{"compound": "In6P5As", "space_group": "Cm", "system": "+2% uniaxial strain along [001]", "method": "HSE06@PBE", "calculated electronic band gap [eV]": 1.07}
{"compound": "TiMoN2", "space_group": "P-3m1", "system": "same cell size and shape as ZrMoN2", "method": "PET-OMAD-S (machine-learned potential)", "lowest optical phonon frequency at Γ (imaginary shown as negative) [cm⁻¹]": 156.8}
{"compound": "w-BN", "system": "+2% isotropic strain within the (10-10) plane", "method": "PBE", "lowest optical phonon frequency at Γ (imaginary shown as negative) [cm⁻¹]": 465.9}
{"compound": "HfSnSSe3", "system": "ultrathin sheet, biaxial strain ε∥ = +1.5%", "method": "PET-OMat-S (machine-learned potential)", "strain energy [meV atom⁻¹]": 3.516, "average in-plane stress σ2D (+ tensile, − compressive) [N/m]": 0.829}
{"compound": "ZrGeO4", "space_group": "P4/nbm", "method": "MACE-MPA-0+D3(BJ) (machine-learned potential)", "mean atomic volume [Å³ per atom]": 10.6, "measured": "ZrGeO4 (I41/a): volume 10.41 Å³/atom (diffraction)"}
{"compound": "HfSSe", "system": "sheet, +1.6% uniaxial strain along a shortest lattice vector", "method": "PBE", "electron affinity [eV]": 5.01}
{"compound": "HfZr2NbO8", "space_group": "Pmm2", "system": "ε_biax = +2% in the (001) plane, all other strains zero", "method": "PBEsol", "strain energy [meV atom⁻¹]": 15.62, "average in-plane stress (σxx + σyy)/2 (tensile > 0) [GPa]": 11.57}
{"compound": "HfZrW2Mo2", "space_group": "Imm2", "method": "SCAN", "remark": "doubtful: it includes the strain energy of another functional's geometry", "formation enthalpy [eV atom⁻¹]": -0.16}